First-principles data

Mn5Si3-type pentamolybdenum trisilicide by r2SCAN meta-GGA => bulk modulus 250 GPa [lab value: Mo5Si3 (I4/mcm): bulk modulus 242 GPa (single crystal, average of single-crystal elastic constants)]
Mg₂FePt₉ (#123) by r2SCAN meta-GGA => bulk modulus 218 GPa
ordered LaPdSb₀.₅As₀.₅ (#187) by r2SCAN meta-GGA => bulk modulus 90 GPa
PrPdCd (#189) by r2SCAN meta-GGA => bulk modulus 81 GPa